Computed values

When Ba3Sn2N2 (P21/m) is calculated with r²SCAN, the volume is 29.2 Å³/atom. When a (01-18)-oriented ordered LaTe0.75S0.25 surface (No. 166) is calculated with r2SCAN+rVV10, the work function is 2.73 eV. We ran r2SCAN's bands fitted to HSE06's (with spin-orbit coupling) on CaPb3Te4 (No. 166) (temperature: 600, bands: hse06, carriers: holes, doping: 19) and found that its band gap of the bands used, in HSE06 with spin-orbit coupling is 0.51 eV. We ran r²SCAN on Mo2W (No. 69) and found that its magnetic moment is 0.00 μB/atom. When Sr2GaTaO6 (I4/m) (gap: HSE06, wavelength: 589, thickness: 500) is calculated with r²SCAN, the calculated Kane energy of the transition across the least direct gap is 0.00 eV. We ran r²SCAN on β-BeO and found that its shear modulus is 140 GPa and its Young's modulus is 344 GPa. As measured, BeO (P63mc) has a shear modulus of 161.8 GPa (polycrystal, 298 K) and a Young's modulus of 352 GPa. When Ca2Ge3Pt (No. 191) is calculated with r²SCAN, the shear modulus is 45 GPa and the Young's modulus is 111 GPa. When Cu2ScTe3 (C2/m) is calculated with r2SCAN+rVV10, the volume is 24.6 Å³/atom. When B4Ti3Zn (No. 47) is calculated with r²SCAN, the volume is 10.1 Å³/atom. We ran r2SCAN+DMFT at 600 K with a fixed double counting, paramagnetic, with an assumed rate for phonons on Co5GaMn6 (No. 65) and found that its resistivity at 600 K by DMFT is 145 μΩ cm and its paramagnet's Seebeck coefficient at 600 K by DMFT is 7 μV/K. When AuBe2 (No. 227) is calculated with r²SCAN, the formation energy is -0.12 eV/atom. When O6PbTi2 (No. 162) is calculated with B3LYP (remark: without LO-TO splitting), the highest zone-center phonon is 686 cm-1. When BaKPSe4 (No. 62) is calculated with AMSET without the carriers' screening of phonons (r2SCAN's bands fitted to HSE06's, with spin-orbit coupling), the mobility of holes at 600 K by AMSET is 2 cm²/(V s), the peak power factor with holes at 600 K by AMSET is 2.9 μW/(cm K²), the Seebeck coefficient with 10¹⁹ holes per cm³ at 600 K by AMSET is 452 μV/K, the peak figure of merit with holes at 600 K for an assumed lattice is 0.16, the mobility of holes at 600 K by AMSET along the second-best axis is 1 cm²/(V s) and the rate at which polar phonons scatter holes in the pure crystal at 600 K is 700.4 per ps. When MnO6Si2Zn (No. 15) is calculated with HSE06, the calculated least direct gap is 4.29 eV. We ran r²SCAN on MgPrSn (No. 139) and found that its width of the hyperbolic range of photon energy is 0.00 eV, its chroma C* is 1, its lightness L* is 72, its redness a* is 1, its yellowness b* is 0.0 and its least plasma energy over polarisations is 2.05 eV. We ran r²SCAN on Hf5N5Sc (No. 160) and found that its resistivity at 300 K of a square wire 8 nm wide in r2SCAN is 50.6 μΩ cm. We ran an optimally tuned hybrid with spin-orbit coupling on GeMg2O4 (No. 227) and found that its calculated band gap is 6.64 eV. As measured, GeMg2O4 (spinel, Fd-3m) has an optical gap of 5.1 eV (film, spectroscopic ellipsometry). When HfNTa (No. 129) is calculated with r2SCAN, with independent particles, the film's extinction coefficient k at 365 nm is 1.52 and the film's refractive index n at 365 nm is 2.49. We ran r2SCAN+rVV10 on H2O5V2 (No. 12) and found that its largest atomic moment is 0.78 μB, its magnetisation is 0.28 T and its lead of parallel spins over the best other order is 2 meV per magnetic atom. We ran r²SCAN on a (10-10)-oriented SbSc2Te surface (No. 194) and found that its surface energy is 0.70 J/m2. When hcp Cd (P63/mmc) is calculated with anisotropic Eliashberg theory in PBEsol (remark: relaxed again to a c axis 6% shorter than its try's), the superconducting temperature by anisotropic Eliashberg theory is 0.3 K. Experimentally, Cd (P63/mmc) has a superconducting temperature of 0.52 K (hexagonal). We ran r²SCAN on ferroelectric LiNbO3 (R3c) and found that its highest vibration at Γ, without the longitudinal shift is 889 cm⁻¹, its scattering efficiency of the strongest Raman line between 700 and 1400 cm⁻¹ is 0.0 10⁻⁹ per cm and steradian and its scattering efficiency of all the Raman lines between 700 and 1400 cm⁻¹, longitudinal ones aside is 0.0 10⁻⁹ per cm and steradian. As measured, LiNbO3 (R-3) has a highest zone-centre phonon of 738 cm⁻¹ (powder, Raman scattering). We ran Meep, on r2SCAN with the gap of HSE06 on beta-BiFeO3 (No. 62) and found that its wire-grid extinction ratio at 365 nm is 10.4 dB and its wire-grid transmittance at 365 nm is 81 %. When Fe3Pt (No. 194) is calculated with r²SCAN, the density is 11.36 g/cm³, the energy above competing phases is 91 meV/atom, the cohesive energy is 5.03 eV/atom and the states at Fermi level is 0.72 per eV per atom. When Ge2NiY3Zn3 (No. 189) is calculated with PBEsol with the coupling to phonons, the Sommerfeld coefficient γ is 12.05 mJ/(mol K²). We ran Boltzmann equation in r2SCAN+U on BiFeO6SrTi (No. 146) (remark: without scattering by spins) and found that its ratio of the best direction's lattice thermal conductivity to the worst's at 300 K by the Boltzmann equation in r2SCAN+U is 1.04, its lattice thermal conductivity in r2SCAN+U at 300 K in the worst direction is 2.72 W/(m K) and its mean lattice thermal conductivity at 300 K by the Boltzmann equation in r2SCAN+U is 2.79 W/(m K). When a (101)-oriented olivine-type AsLiMgO4 surface is calculated with r2SCAN+U, the surface energy is 0.82 J/m2. When Zn2CoTeO6 (C2/c) is calculated with r2SCAN+U (remark: without scattering by spins), the lattice thermal conductivity along a at 300 K by the Boltzmann equation in r2SCAN+U is 8.31 W/(m K), the lattice thermal conductivity along b at 300 K by the Boltzmann equation in r2SCAN+U is 11.66 W/(m K), the lattice thermal conductivity along c at 300 K by the Boltzmann equation in r2SCAN+U is 13.25 W/(m K), the lattice thermal conductivity in its best direction at 300 K by the Boltzmann equation in r2SCAN+U is 13.25 W/(m K) and the mean lattice thermal conductivity with one isotope of each element at 300 K by the Boltzmann equation in r2SCAN+U is 11.15 W/(m K). We ran r²SCAN on Cu4Pt3Zn (No. 47) and found that its volume is 13.2 Å³/atom. We ran DD-RSH-CAM with spin-orbit coupling on ZnInGaO4 (R3m) and found that its calculated excess of the least direct gap over the band gap by DD-RSH-CAM is 0.00 eV. When InO (I4/mmm) is calculated with r2SCAN+rVV10, the volume is 18.1 Å³/atom. We ran HSE06+D3 on KInSe2 (I-42d) and found that its calculated band gap is 2.26 eV. In experiments on KInSe2 (C2/c), the band gap is 2.71 eV (film, UV/visible spectroscopy).